When CdS (P42/mnm) is calculated with Stillinger-Weber (force field), the volume is 27.3 Å³/atom. In experiments on CdS (F-43m), the volume is 24.81 Å³/atom (diffraction).
We ran r2SCAN on InB3N3P (#38) and found that its extinction coefficient at 589 nm is 1.484, its refractive index at 193 nm is 1.234 and its extinction coefficient at 193 nm is 1.223.
When HfPt3Se6Te2 (#156) is calculated with PET-OMat-S (machine-learned potential) (remark: doubtful: it includes the strain energy of another functional's geometry), the formation energy is -0.61 eV/atom.
When Ti3MoRu3Co (#99) is calculated with MACE-MPA-0 (machine-learned potential), the lowest optical phonon at the zone centre (negative if imaginary) is 69.11 cm⁻¹.
We ran PBEsol+U on Nb2MoO8 (Cmm2) and found that its electron effective mass is 1.13 m_e.
When Ni5Pd (#123) is calculated with r2SCAN+rVV10, the density of states within about 0.2 eV of the Fermi level is 1.272 states/eV per atom, the spin polarisation near the Fermi level is -76.62 % and the largest spin moment on one atom is 0.815 μB.
We ran HSE06 on SnPb7Se4Te4 (Pm) and found that its calculated smallest direct gap is 0.718 eV.
When TaCo2Al (#225) is calculated with TM, the density of states within about 0.2 eV of the Fermi level is 0.230 states/eV per atom, the mean Fermi velocity is 4.407 10⁵ m/s, the spin polarisation near the Fermi level is 99.98 % and the largest spin moment on one atom is 1.058 μB. As measured, TaCo2Al (Fm-3m) has an ordered moment of 0.75 μB (for Co).